RbCl (Pm-3m): calculated and measured properties

Bulk modulus: calculated: RPBE 14.8 GPa; PET-OMAD-S (machine-learned potential) 19.74 GPa; DFT (LDA) 26.91 GPa; DFT (PBE) 16.59 GPa; r2SCAN+rVV10 23 GPa; DFT (r2SCAN) 21 GPa; DFT (PBEsol) 20.41 GPa; r2SCAN+D3(BJ) 22.35 GPa | expt.: 18.2 GPa (CsCl structure, high-pressure phase, equation-of-state fit extrapolated to zero pressure, high-pressure X-ray diffraction); 19.9 GPa (extrapolated to zero pressure, where this structure is unstable, at 300 K, by x-ray diffraction under compression, on a polycrystal); 17.9 GPa (8-coordinate, high-pressure phase)